DFT results

compound & space group & system & lab value & method & remark & result \\
\hline
cubic SrScO₃ & Pm-3m & - & - & WC & - & density of states N(E) averaged over approximately EF ± 0.2 eV 0.959 states/eV per atom \\
tetragonal SrAg₆Si₂ & P4/mmm & using the CaAg₆Si₂ cell parameters & - & DFT-HSE06 & - & density of states N(E) averaged over approximately EF ± 0.2 eV 0.245 states/eV per atom; C11 136.7 GPa; C13 76.45 GPa; C44 53.51 GPa \\
BePbPSb & Cc & on the lattice of BeSnPSb & - & DFT-HSE06 & - & density of states N(E) averaged over approximately EF ± 0.2 eV 0.038 states/eV per atom \\
tetragonal Ca₂Ni₂O₅ & P4/mmm & (110) plane strained biaxially by +3.6% & - & DFT (LDA) & - & density of states N(E) averaged over approximately EF ± 0.2 eV 0.696 states/eV per atom \\
rhombohedral CaAgCl₆ & R-3m & - & - & v2-sregTM & - & density of states N(E) averaged over approximately EF ± 0.2 eV 0.270 states/eV per atom \\
Fe2Li6CuAg & Cm & on the lattice of Fe2Pd6CuAg & - & DFT (LDA) & - & density of states N(E) averaged over approximately EF ± 0.2 eV 0.502 states/eV per atom; degree of spin polarisation around EF -23.58 %; max. atomic spin moment ms 2.530 Bohr magnetons \\
trigonal Cr₂PdTe₆ & P-31m & - & - & rev-vdW-DF2 & - & density of states N(E) averaged over approximately EF ± 0.2 eV 0.444 states/eV per atom; degree of spin polarisation around EF 34.52 %; max. atomic spin moment ms 2.686 Bohr magnetons \\
monoclinic Mn₃Fe₂Co & Pm & - & - & DFT-PBEsol & - & density of states N(E) averaged over approximately EF ± 0.2 eV 1.541 states/eV per atom; degree of spin polarisation around EF 20.29 %; max. atomic spin moment ms 2.086 Bohr magnetons \\
CrFe5Pt & R3m & on the lattice of CrFe5Ni & - & DFT-r2SCAN & doubtful & density of states N(E) averaged over approximately EF ± 0.2 eV 0.913 states/eV per atom; degree of spin polarisation around EF -37.29 %; max. atomic spin moment ms 3.001 Bohr magnetons \\
tetragonal UAsTe & P4/nmm & (001) plane strained biaxially by +3% & unstrained UAsTe (I4/mmm): ordered moment 1.59 μB (for U, 4.2 K, neutron powder diffraction) & MS0 & - & density of states N(E) averaged over approximately EF ± 0.2 eV 1.039 states/eV per atom; degree of spin polarisation around EF 82.30 %; max. atomic spin moment ms 2.351 Bohr magnetons; total energy per atom referenced to zero strain 14.94 meV/atom; direction-averaged in-plane stress σip (positive for tension) 3.251 GPa \\
tetragonal TiW₄ & I4/m & - & - & LAK & - & density of states N(E) averaged over approximately EF ± 0.2 eV 0.563 states/eV per atom \\
InSc2CSn & P4/mmm & on the lattice of AgSc2CSn & - & DFT-r2SCAN & - & density of states N(E) averaged over approximately EF ± 0.2 eV 0.359 states/eV per atom \\